Computed values

When orthorhombic SO$_{2}$Cl$_{2}$ (sulphuryl chloride) in Fdd2, No. 43 (at a pressure of 2 GPa) is calculated with rVV10 (remark: without LO-TO splitting), the ω$_{max}$(Γ) is 1334 cm^-1. We ran optB88-vdW on monoclinic GeIBr$_{2}$ in C2/m, No. 12 (at a pressure of 2 GPa) (remark: without LO-TO splitting) and found that its ω$_{max}$(Γ) is 301 cm^-1. We ran r²SCAN on orthorhombic tricopper germanide ((001)-plane biaxial strain: +1.5%, cell clamped out of plane) (remark: without LO-TO splitting) and found that its ω$_{max}$(Γ) is 220 cm^-1. We ran PBEsol on rhombohedral MgHg$_{6}$Te$_{7}$ in R3m, No. 160 (remark: without LO-TO splitting) and found that its ω$_{max}$(Γ) is 253 cm^-1. When Cu4SSeTe2 in P3m1 is calculated with r²SCAN (remark: without LO-TO splitting), the ω$_{max}$(Γ) is 273 cm^-1. We ran vdW-DF-C09 on trigonal RbLiHgF$_{6}$ in P312, No. 149 (remark: without LO-TO splitting) and found that its ω$_{max}$(Γ) is 429 cm^-1. When L12 TiPt$_{3}$ (at a pressure of 4 GPa) is calculated with HISS+SOC (remark: without LO-TO splitting), the ω$_{max}$(Γ) is 186 cm^-1. When orthorhombic In$_{2}$Au$_{4}$SbBi in Fmmm, No. 69 is calculated with PBEsol (remark: without LO-TO splitting), the ω$_{max}$(Γ) is 133 cm^-1. We ran PET-MAD-S 1.6+D3(BJ) (machine-learned potential) on rhombohedral CdHgZn$_{2}$Se$_{4}$ in R3m, No. 160 (remark: without LO-TO splitting) and found that its ω$_{max}$(Γ) is 230 cm^-1. When delafossite LaCuO$_{2}$ in R$\bar{3}$m, No. 166 is calculated with r²SCAN (remark: without LO-TO splitting), the ω$_{max}$(Γ) is 652 cm^-1. As measured, LaCuO2 (R-3m) has a highest zone-centre phonon of 652 cm⁻¹ (3-layer polytype, powder, Raman). We ran r²SCAN on tetragonal InGa$_{2}$AlAs$_{4}$ in I$\bar{4}$, No. 82 (remark: without LO-TO splitting) and found that its ω$_{max}$(Γ) is 345 cm^-1. We ran PBEsol on Ti5VC6 in P-3m1 (remark: without LO-TO splitting) and found that its ω$_{max}$(Γ) is 741 cm^-1. When Ag2AuSbTe4 in I-42m is calculated with PBEsol (remark: without LO-TO splitting), the ω$_{max}$(Γ) is 160 cm^-1. When MgTiF6 in Fm-3m is calculated with PET-MAD-S 1.6+D3(BJ) (machine-learned potential) (remark: without LO-TO splitting), the ω$_{max}$(Γ) is 663 cm^-1. We ran PBEsol on rhombohedral HgHfCl$_{6}$ in R$\bar{3}$, No. 148 (+1.5% uniaxial strain parallel to [0001]) (remark: without LO-TO splitting) and found that its ω$_{max}$(Γ) is 334 cm^-1. When Sn4PbS2Se3 in Imm2 (at 3 GPa) is calculated with r²SCAN (remark: without LO-TO splitting), the ω$_{max}$(Γ) is 204 cm^-1. When hexagonal Ti$_{6}$HfAl in P$\bar{6}$m2, No. 187 ((0001) plane strained biaxially by +0.5%) is calculated with PBEsol (remark: without LO-TO splitting), the ω$_{max}$(Γ) is 281 cm^-1. We ran PBEsol on tetragonal Ta$_{2}$NbRu in P4/mmm, No. 123 (remark: without LO-TO splitting) and found that its ω$_{max}$(Γ) is 254 cm^-1. We ran SevenNet-0 (machine-learned potential) on cubic ordered Ba$_{0.25}$Sr$_{0.75}$O in Pm$\bar{3}$m, No. 221 ((001) plane strained biaxially by -2%) (remark: without LO-TO splitting) and found that its ω$_{max}$(Γ) is 306 cm^-1. We ran r²SCAN+D3(BJ)-ATM on rhombohedral lanthanum aluminum oxide in R$\bar{3}$c, No. 167 ((0001) plane strained biaxially by -3%) (remark: without LO-TO splitting) and found that its ω$_{max}$(Γ) is 838 cm^-1. When HfZrSe2Te2 in Cm is calculated with r²SCAN+D3(BJ) (remark: without LO-TO splitting), the ω$_{max}$(Γ) is 228 cm^-1. When hexagonal Ti$_{5}$In in P$\bar{6}$2m, No. 189 ((0001)-plane biaxial strain: +1%, cell clamped out of plane) is calculated with SevenNet-l3i5 (machine-learned potential) (remark: without LO-TO splitting), the ω$_{max}$(Γ) is 186 cm^-1. We ran PET-OMat-S (machine-learned potential) on orthorhombic VNb$_{2}$TaC$_{4}$ in Pmm2, No. 25 (remark: without LO-TO splitting) and found that its ω$_{max}$(Γ) is 692 cm^-1. When cubic FeRuRhGe in F$\bar{4}$3m, No. 216 is calculated with HISS (remark: without LO-TO splitting), the ω$_{max}$(Γ) is 249 cm^-1. We ran r²SCAN on monoclinic La$_{4}$Si$_{3}$GeO$_{14}$ in Pm, No. 6 (remark: without LO-TO splitting) and found that its ω$_{max}$(Γ) is 1006 cm^-1. When monoclinic K$_{4}$H$_{2}$O$_{2}$BrCl in Pm, No. 6 is calculated with r²SCAN (remark: without LO-TO splitting), the ω$_{max}$(Γ) is 3771 cm^-1. When SrAlF6 in Fm-3m (+1.2% biaxial strain in the (001) plane) is calculated with PBEsol (remark: without LO-TO splitting), the ω$_{max}$(Γ) is 583 cm^-1. We ran PET-OMat-S (machine-learned potential) on cubic BaSrNb$_{2}$O$_{6}$ in Fm$\bar{3}$m, No. 225 (at a pressure of 2.5 GPa) (remark: without LO-TO splitting) and found that its ω$_{max}$(Γ) is 752 cm^-1. We ran r²SCAN on monoclinic MgRuPb$_{2}$O$_{6}$ in C2/m, No. 12 (remark: doubtful; without LO-TO splitting) and found that its ω$_{max}$(Γ) is 701 cm^-1. When monoclinic CaBiTe$_{3}$ in C2/m, No. 12 is calculated with PET-OMAD-S (machine-learned potential) (remark: doubtful: it relaxed to a cell whose proportions differ from the given one's by over 8%; without LO-TO splitting), the ω$_{max}$(Γ) is 157 cm^-1. We ran PBEsol on famatinite Cu3SbS4 in I-42m (remark: without LO-TO splitting) and found that its ω$_{max}$(Γ) is 306 cm^-1. In the lab, Cu3SbS4 (I-42m) shows a highest zone-centre phonon of 344 cm⁻¹ (film, Raman). When chalcostibite copper antimony disulphide in Pnma, No. 62 (-1.6% uniaxial strain parallel to [010]) is calculated with HSE06 (remark: without LO-TO splitting), the ω$_{max}$(Γ) is 353 cm^-1. In the lab, CuSbS2 (orthorhombic chalcostibite, Pnma) shows a highest zone-centre phonon of 332 cm⁻¹ (film, Raman spectroscopy).